First-principles data

At the BLYP level, TiNiSb (space group F-43m) shows a net spin moment of 0.0 μB per atom. At the DFT (PBE) level, Sc5Sn3 (space group P63/mcm) shows a net spin moment of 0.0 μB per atom. According to revPBE, Co2Si (space group Pnma) has a net spin moment of 0.3 μB per atom. At the optB88-vdW level, Co2Al5 (space group P63/mmc) shows a net spin moment of 0.0 μB per atom. According to vdW-DF2, USi2 (space group I41/amd) (remark: in its own antiferromagnetic order) has a net spin moment of 0.0 μB per atom. According to DFT (PBE), monazite CePO4 has a net spin moment of 0.2 μB per atom. At the r²SCAN+D4 level, B20 CoSi (space group P213) shows a net spin moment of 0.0 μB per atom. According to vdW-DF2, YbFe2O4 (space group R-3m) (remark: in its own antiferromagnetic order) has a net spin moment of 0.0 μB per atom. At the r²SCANh level, hercynite (FeAl2O4) (remark: in its own antiferromagnetic order) shows a net spin moment of 0.0 μB per atom. At the revTPSS level, TiOCl (space group Pmmn) (remark: it relaxed far from the starting structure) shows a net spin moment of 0.0 μB per atom. At the r²SCAN+D3 level, pseudo-hollandite TlCr5Se8 (remark: D3 may have made this false) shows a net spin moment of 1.1 μB per atom. At the r²SCAN+D4 level, Mo2S3 (space group P21/m) shows a net spin moment of 0.0 μB per atom. At the vdW-DF3-opt2 level, Eu3In2P4 (space group Pnnm) shows a net spin moment of 2.3 μB per atom. At the revTPSS level, UN (space group Fm-3m) shows a net spin moment of 0.6 μB per atom. At the PBE0 level, BaTm2CuO5 (space group Pnma) (remark: in its own antiferromagnetic order; 4f moments left out) shows a net spin moment of 0.0 μB per atom. According to r²SCAN+D4, Ca2CuO3 (space group Immm) (remark: in its own antiferromagnetic order) has a net spin moment of 0.0 μB per atom. At the AM05 level, CaCu5-type LaNi5 shows a net spin moment of 0.2 μB per atom. According to revTPSS, C15 ZrFe2 (space group Fd-3m) has a net spin moment of 1.0 μB per atom. When it is measured, the saturation moment per atom is 1.04 μB (cubic Laves, polycrystal, 4.2 K, saturation magnetization). According to OFR2, MnP-type CoP has a net spin moment of 0.0 μB per atom. At the revTPSS level, FeBr2 (space group P-3m1) (remark: in its own antiferromagnetic order) shows a net spin moment of 0.0 μB per atom. Experiment gives FeBr2 (P-3m1) a saturation moment per atom of 1.416 μB (in a saturating field, 4.2 K, magnetization above the metamagnetic transition at 3.15 T). At the HSEsol level, fcc Pd shows a net spin moment of 0.5 μB per atom. According to DFT (PBE), Ba2GdNbO6 (space group I4/m) has a net spin moment of 0.7 μB per atom. According to DFT (PBEsol), trirutile CoTa2O6 (remark: in its own antiferromagnetic order) has a net spin moment of 0.0 μB per atom. According to rev-vdW-DF2, CsMnBr3 (space group P63/mmc) (remark: in its own antiferromagnetic order) has a net spin moment of 0.0 μB per atom.